First-principles data

## C30H18 (P2_1/c, monoclinic), under an applied pressure of 6 GPa
HSE06+D3 results
unit-cell parameter a: 8.852 Å
lattice parameter b: 13.54 Å
c-axis length: 6.138 Å
ρ: 1.739 g cm⁻³
nearest-neighbor distance averaged over all atoms: 1.155 Å
min. C–1NN distance: 1.073 Å
lab value: C30H18 (P21/c): a = 9.315, b = 14.983, c = 6.506 Å (single crystal, 100 K, single-crystal diffraction, on the paper's own axes)

## phi-AgIn2 (I4/mcm, tetragonal), +1.5% strain applied along the [110] axis
r²SCAN results
remark: doubtful: the k-mesh, or the interpolation on it, may be too coarse
unit-cell parameter a: 6.870 Å
c-axis length: 5.715 Å
⟨ε⊥⟩: -0.681 %
lab value: unstrained AgIn2 (CuAl2 type, I4/mcm): a = 6.883, c = 5.615 Å

## SnPt4S3Se7 (P3m1), -2.25% biaxial strain in the (0001) plane
HSE06+D3 results
unit-cell parameter a: 3.591 Å
c-axis length: 28.35 Å
ρ: 8.120 g cm⁻³
nearest-neighbor distance averaged over all atoms: 2.474 Å
min. Sn–1NN distance: 2.638 Å
maximum first-shell bond length around tin: 2.647 Å

## C2H2Cl4 (P2_1/c, monoclinic), under an applied pressure of 1 GPa
r2SCAN+D3(BJ) results
unit-cell parameter a: 8.579 Å
lattice parameter b: 10.24 Å
c-axis length: 11.99 Å
ρ: 2.118 g cm⁻³
nearest-neighbor distance averaged over all atoms: 1.430 Å
min. C–1NN distance: 1.088 Å

## In3PAs2 (I-4m2, tetragonal)
r²SCAN results
unit-cell parameter a: 4.274 Å
c-axis length: 18.10 Å
ρ: 5.277 g cm⁻³
nearest-neighbor distance averaged over all atoms: 2.606 Å

## FeSb2O6 (P4_2/mnm, tetragonal)
r²SCAN results
unit-cell parameter a: 4.683 Å
c-axis length: 9.414 Å
ρ: 6.359 g cm⁻³
nearest-neighbor distance averaged over all atoms: 2.011 Å

## HfNbS4 (P-3m1, trigonal), +0.8% strain applied along the [1-100] axis
r2SCAN+rVV10 results
unit-cell parameter a: 3.529 Å
c-axis length: 23.50 Å
ρ: 5.260 g cm⁻³
nearest-neighbor distance averaged over all atoms: 2.510 Å
min. Hf–1NN distance: 2.516 Å
maximum first-shell bond length around hafnium: 2.522 Å

## InGa3Al2As2Sb4 (P1, triclinic), +1% strain applied along the [010] axis
HSE06 results
unit-cell parameter a: 7.419 Å
lattice parameter b: 7.494 Å
c-axis length: 7.413 Å
ρ: 5.013 g cm⁻³
nearest-neighbor distance averaged over all atoms: 2.550 Å
min. Ga–1NN distance: 2.467 Å

## S (C2/c), at 2 GPa
HSE06+D3 results
unit-cell parameter a: 12.32 Å
lattice parameter b: 9.997 Å
c-axis length: 7.996 Å
ρ: 2.277 g cm⁻³
nearest-neighbor distance averaged over all atoms: 2.019 Å
min. S–1NN distance: 2.008 Å
lab value: S (Fddd) at ambient pressure: density 2.1 g/cm³ (293 K)

## carbon dioxide (Pbcn, orthorhombic)
HSE06+D3 results
remark: doubtful: two programs disagree under rVV10
unit-cell parameter a: 4.861 Å
lattice parameter b: 6.431 Å

## Ni7Si (Fm-3m, cubic)
GGA-PBEsol results
unit-cell parameter a: 6.932 Å
ρ: 8.751 g cm⁻³
nearest-neighbor distance averaged over all atoms: 2.451 Å

## SnPtS3Te (P3m1, trigonal), +1.6% strain applied along the [11-20] axis
r2SCAN+rVV10 results
unit-cell parameter a: 3.687 Å
c-axis length: 11.63 Å
ρ: 6.449 g cm⁻³
nearest-neighbor distance averaged over all atoms: 2.548 Å
min. Pt–1NN distance: 2.416 Å
maximum first-shell bond length around platinum: 2.438 Å